DFT results

Crystal, Symmetry, System, Functional, Remark, Result, observed
monoclinic Mn4H7, P21/m, "temperature: 300, grain: 20", r2SCAN+rVV10, without scattering by spins, "largest eigenvalue of κ_lat (r2SCAN, phonon BTE, T = 300 K) 4.11 W m⁻¹ K⁻¹; average LTC at 300 K excluding isotope scattering, from r2SCAN Boltzmann transport calculations 3.74 W m⁻¹ K⁻¹; BTE-calculated LTC along the a axis at 300 K using r2SCAN 3.32 W m⁻¹ K⁻¹; κ_lat,b (300 K, BTE, r2SCAN) 4.11 W m⁻¹ K⁻¹; κ_L,c(300 K) from DFT (r2SCAN) + phonon BTE 3.65 W m⁻¹ K⁻¹", -
alpha-strontium germanate, -, -, HSE06, -, E_form -2.39 eV per atom, -
orthorhombic GaAl2N3, Cmc21, -, HSE06, -, calculated minimum vertical gap between the valence and conduction bands 4.78 eV, "GaAl2N3 (alloy, P63mc): band gap 4.87 eV (film, optical transmittance and reflectance)"
orthorhombic Y3SiN, Cmcm, -, r2SCAN, -, G 59 GPa; E 147 GPa, -
cubic ZrRh3B, Pm-3m, (111) surface, r2SCAN, -, surface energy per unit area 2.19 J/m2, -
orthorhombic HfPd, Cmcm, -, r2SCAN, -, bulk elastic modulus 160 GPa, -
rhombohedral Li4Pd3, R-3m, -, vdW-DF-cx, -, volumetric mass density 6.14 g/cm3; energy relative to the most stable decomposition products 25 meV atom⁻¹; total DOS at the Fermi energy 0.24 per eV per atom, -
tetragonal NaLa3Te4, I4/mmm, -, r2SCAN+rVV10, -, volumetric mass density 5.87 g/cm3; energy relative to the most stable decomposition products -4 meV atom⁻¹; cohesive energy E_c 4.73 eV per atom; total DOS at the Fermi energy 0.47 per eV per atom, -
Cs2CaSe2, Ibam, -, r2SCAN+rVV10, -, "largest eigenvalue of κ_lat (r2SCAN, phonon BTE, T = 300 K) 0.83 W m⁻¹ K⁻¹", -
tetragonal Be2SeS, P-4m2, -, "a model fitted to full electron-phonon transport (PBEsol, on bands fitted to HSE06's, with spin-orbit coupling)", -, optimal orientation-averaged p-type S²σ from a model fitted to full e-ph matrix elements 16 μW/(cm K²), -
orthorhombic LiInSnO4, Imma, -, HSE06, -, mean atomic volume 12.7 Å³ per atom, -
monoclinic Sc2GeO5, C2/c, -, DD-r2SCANH with spin-orbit coupling, -, calculated band gap 7.53 eV, -
cubic FeZn7, Fm-3m, (211) surface, r2SCAN, -, surface energy per unit area 1.09 J/m2, -
hexagonal Zr3GeN2, P63/mmc, -, r2SCAN, -, E_form -1.49 eV per atom, -
MgZn2Se3, Imm2, -, a fit to the RPA's screening (on r2SCAN's bands), -, inverse screening length μ 1.20 Å⁻¹, -
rhombohedral Zr6CI12, R-3, -, r2SCAN, -, net spin moment 0.00 μB per atom, -
monoclinic Y4Ga2O, P21/m, (120) surface, r2SCAN, -, E_vac − E_F 3.42 eV, -
orthorhombic Tl2TiO3, Pnma, -, Boltzmann equation in r2SCAN, -, "fraction of the phonon thermal conductivity carried by interband tunneling at 300 K (r2SCAN BTE) 24.42 %; κ_L anisotropy (max/min) at 300 K from the r²SCAN phonon BTE 1.82; smallest eigenvalue of the κ_L tensor at 300 K (r2SCAN-BTE) 0.82 W m⁻¹ K⁻¹; average phonon linewidth-to-frequency ratio at 300 K from the Boltzmann transport equation with r2SCAN 6.11 %; κ_l,avg at T = 300 K (r²SCAN) 1.04 W m⁻¹ K⁻¹", -
Pd2Ag2Zn, I4/mmm, -, r2SCAN, -, G 44 GPa; E 120 GPa, -
tetragonal NiAl2, I4/mmm, -, isotropic Eliashberg theory in r2SCAN, -, "superconducting critical temperature T_c (isotropic Migdal–Eliashberg, r2SCAN, with any spin–orbit coupling correction) 0.0 K", -
tetragonal BaCdOTe, P4/nmm, -, r2SCAN, the magnetic order is undecided, largest atom-resolved magnetic moment 0.08 μB; magnetic polarization J 0.01 T; absolute value of the spin polarization at E_F 73 %, -
SrAlF5, P21/c, -, r2SCAN+rVV10, -, volumetric mass density 4.00 g/cm3; energy relative to the most stable decomposition products -19 meV atom⁻¹; cohesive energy E_c 5.55 eV per atom, -
trigonal yttrium oxyselenide, P-3m1, (01-11) surface, r2SCAN+rVV10, -, surface energy per unit area 0.87 J/m2, -
orthorhombic Ca3Cu2Ge3, Cmcm, -, r2SCAN, -, G 44 GPa; E 108 GPa, -